Task: estimate the DFT (LDA) result for ZrSe (P4/nmm).
Answer: volume per atom 19.2 Å^3/atom

Q: What does DFT-HSE06 give for Pd5Tl (#65)?
A: The volume per atom is 16.0 Å^3/atom.

Q: What does DFT-r2SCAN give for CdZnGaAl2 (I4mm)?
A: The volume per atom is 18.5 Å^3/atom.

Task: estimate the PET-OMAD-S (machine-learned potential) result for CaIrSn (#129) (under an applied pressure of 3 GPa).
Answer: volume per atom 21.5 Å^3/atom

Task: estimate the vdW-DF3-opt1 result for AlNi4Sc (#65).
Answer: volume per atom 12.9 Å^3/atom

Q: What does LAK give for CaMgNi4 (F-43m)?
A: The volume per atom is 14.7 Å^3/atom.

Task: estimate the DFT-PBEsol result for beta-Al2TiO5 (Cmcm) (-1.2% uniaxial strain along [010]).
Answer: volume per atom 10.1 Å^3/atom

Task: estimate the DFT-HSE06 result for RbSbZn (#216).
Answer: volume per atom 31.1 Å^3/atom

Task: estimate the r2SCAN+D3(BJ) result for Ba2CaNbO9SrTa (#156).
Answer: volume per atom 15.1 Å^3/atom

Task: estimate the DFT-r2SCAN result for half-Heusler AsIrTi ((001)-plane biaxial strain: -0.5%).
Answer: volume per atom 17.1 Å^3/atom

Task: estimate the DFT-PBEsol result for CdS2SeZn2 (#44).
Answer: volume per atom 21.9 Å^3/atom

Q: What does DFT-PBEsol give for aluminum phosphide (#136)?
A: The volume per atom is 21.4 Å^3/atom.

Task: estimate the DFT-PBEsol result for Au5W (#155).
Answer: volume per atom 16.7 Å^3/atom

Q: What does DFT-HSE06 give for BeHg4Te5 (#82)?
A: The volume per atom is 32.1 Å^3/atom.

Q: What does PET-OMat-S (machine-learned potential) give for rhombohedral bismuth (ε_[1-100] = +3%, uniaxial) (remark: doubtful: it relaxed to a cell whose proportions differ from the given one's by over 8%)?
A: The volume per atom is 36.5 Å^3/atom.
Measurements on unstrained Bi (R-3m) find a volume of 34.99 Å³/atom (4 K, diffraction).

Task: estimate the HISS result for Al2In2N3Sb (#6).
Answer: volume per atom 16.2 Å^3/atom